Computed values

- Cd1 O8 Zn7 (P3m1, trigonal): r²SCAN mean atomic volume 12.4 Å³ per atom
- Bi1 In1 (P-6m2, hexagonal), -1% uniaxial strain along [0001]: r²SCAN mean atomic volume 29.6 Å³ per atom [measured: unstrained Bi1 In1 (P4/nmm): volume 29.88 Å³/atom (diffraction)]